Calculated properties

With DFT (r2SCAN), we obtain for hafnium substituting for scandium (8-fold site) in GaZn2PtSc4 (R-3m, rhombohedral) (site fraction 1/16) a ΔE_sub of 0.56 eV.
Calculations on Sn4Au3Ag3Sb4 (P-1, triclinic) with DFT-PBEsol yield an E_form of -0.05 eV per atom.
Calculations on Sr substituting for Ba (10-fold site) in Ba2V3O9 (P21) (1 in 4) with AM05 (remark: doubtful: it includes the strain energy of another functional's geometry) yield a ΔE_sub of 0.16 eV.
As measured, undoped MgSiP2 (chalcopyrite, I-42d) has a band gap of 2.03 eV (298 K, pseudodirect, E perpendicular to c, photoconductivity). With ωB97X, we obtain for Pd substituting for Si in chalcopyrite MgSiP2 (I-42d) (1 in 16) (remark: doubtful) a calculated widest DOS gap near the Fermi level EF of 4.742 eV and a calculated E_gap (HOMO-LUMO) of 4.742 eV.
Calculations on a neutral aluminum antisite on the gallium site (site 1 of 3) in Al4Ga3P2As5 (R3m, rhombohedral) (relative to the pure elements, supercell of 56 atoms) with MACE-MPA-0 (machine-learned potential) yield an energy of formation of -0.30 eV.
Calculations on SnSi5Ge8 (Cm, monoclinic) with DFT (r2SCAN) yield a me* of 0.26 m0.
Calculations on the (001) surface of Ti4VN4 (I4/m) (6.3 Å film) with TM yield a workfunction of 3.01 eV.
Calculations on AuMg7 (Fm-3m, cubic) with DFT (r2SCAN) yield a lattice parameter a of 8.722 angstrom.
With DFT-PBEsol, we obtain for the (11-20) facet of Al5NiPt3 (P3m1, trigonal) (film thickness 6.2 Å) a calculated bandgap of 0.00 eV.
With DFT (LDA), we obtain for Cl substituting for Se (3-fold site) in laitakarite (Bi4Se3) (R-3m) (1 in 12) a ΔE_sub of -0.38 eV.
Calculations on a neutral Sn vacancy in RaB2SnO6 (R-3) (40-atom cell) with PBEsol0 (remark: doubtful: the cell's symmetry or starting geometry may have kept it from a lower structure) yield a calculated E_gap (HOMO-LUMO) of 0.055 eV.
Calculations on ordered HfS1.2Te0.8 (P3m1, trigonal) with rev-vdW-DF2 (remark: doubtful: the average over energy may be far from the value at the Fermi level itself, and can even change the other way) yield a density of states N(E) averaged over approximately EF ± 0.4 eV of 0.281 states/eV per atom.
With DFT (r2SCAN), we obtain for a neutral Sn vacancy in MgLa9Sn2 (P4/mmm) (24-atom cell, from the pure elements) an energy of formation of 3.99 eV.
Calculations on GaAgClBr3 (P1, triclinic) with HSEsol yield a calculated bandgap of 4.21 eV.
Calculations on zinc substituting for gallium in chalcopyrite copper gallium sulfide (site fraction 1/8) with optB86b-vdW (remark: doubtful: it includes the strain energy of another functional's geometry) yield a ΔE_sub of 0.34 eV.
With DFT (r2SCAN), we obtain for the (001) facet of ZnAuFe (P4/nmm, tetragonal) (film thickness 9.5 Å) a mean distance to the closest neighbouring atom of 2.556 angstrom, a separation of the film's two opposite outermost atomic planes of 7.110 angstrom and a shortest interatomic distance d_min of 2.427 angstrom.
With PET-OMat-S (machine-learned potential), we obtain for Mo3NbTi2 (Amm2, orthorhombic) a bulk elastic modulus of 181 GPa.
Calculations on a (11-20) surface slab of nickel trifluoride (thickness ≈ 10 Å, Cl substituted for the outermost F) with DFT (r2SCAN) yield a total magnetic moment per atom of 0.38 μB per atom.
With DFT (r2SCAN), we obtain for Sn3Pd2Cu6 (C2/m, monoclinic) a density of 9.670 g/cm^3, a mean distance to the closest neighbouring atom of 2.685 angstrom, a lattice parameter a of 8.696 angstrom, a unit-cell edge length b of 3.895 angstrom, a lattice parameter c of 9.972 angstrom and a lattice parameter β (conventional cell) of 104.9 deg.
With hybrid DFT (HSE06), we obtain for tungsten substituting for scandium (12-fold site) in Sc4O (Pm-3m, cubic) (site fraction 1/32) a ΔE_sub of -0.02 eV.
Calculations on H substituting for O (site 3 of 3) in Lu2Si2O7 (C2/m) (1 in 28) with r2SCAN+rVV10 yield a ΔE_sub of 6.96 eV.
Calculations on Cu2YCaGe2 (P-3m1, trigonal) with DFT-PBEsol yield a density of states N(E) averaged over approximately EF ± 0.2 eV of 0.554 states/eV per atom, a polycrystalline shear modulus in the Voigt-Reuss-Hill approximation of 41.13 GPa, a Hill-averaged Young's modulus of 103.8 GPa, a C11 of 168.1 GPa, a C12 of 43.96 GPa and a C13 of 59.30 GPa.
Calculations on the (101) facet of Au4Er (I4/m, tetragonal) (film thickness 3.5 Å) with DFT-PBEsol yield a workfunction of 5.01 eV.
Calculations on the (010) facet of MoNbTaP3 (Amm2, orthorhombic) (film thickness 6.5 Å) with r2SCAN+SOC (remark: doubtful: the cells may differ in a second way, such as a distortion that only some of them made, so their differences needn't come from the stated change) yield a density of states N(E) averaged over approximately EF ± 0.2 eV of 0.559 states/eV per atom.
Calculations on CoCuSn2 (P-6m2) with PET-OMat-S (machine-learned potential) yield a bulk elastic modulus of 90 GPa.
Calculations on the (110) surface of In2AlP3 (Cmc21) (11.9 Å film) with r2SCAN+rVV10 yield an electron affinity (EA) of 3.70 eV.
In the lab, CuAl0.5Ga0.5O2 (alloy, R-3m) shows a band gap of 2.84 eV (optical absorption). With DFT (LDA), we obtain for GaAlCu2O4 (P2/m, monoclinic) a calculated bandgap of 1.35 eV.
Calculations on Ga4PdRh2Y (R-3m, rhombohedral) with r2SCAN+D3(BJ) yield a density of states N(E) averaged over approximately EF ± 0.4 eV of 0.395 states/eV per atom.
With hybrid DFT (HSE06), we obtain for a neutral barium-site vacancy in double perovskite CdBa2TeO6 (relative to the pure elements, supercell of 30 atoms) (remark: doubtful: it includes the strain energy of another functional's geometry) an energy of formation of 10.79 eV.
With r2SCAN+SOC, we obtain for AlW2 (P-3m1, trigonal) a density of states N(E) averaged over approximately EF ± 0.2 eV of 0.476 states/eV per atom and a mean Fermi velocity ⟨vF⟩ of 5.949 10⁵ m/s.
Calculations on the (100) surface of TiCuGeSi (P4/nmm) (9.0 Å film) with DFT (LDA) yield a workfunction of 4.79 eV.
Calculations on the (101) facet of VRb2F2Br4 (I4/mmm, tetragonal) (film thickness 11.6 Å) with hybrid DFT (HSE06) (remark: doubtful: the step to a band edge, which was taken from another method's bands, may not hold here) yield an IP of 6.90 eV.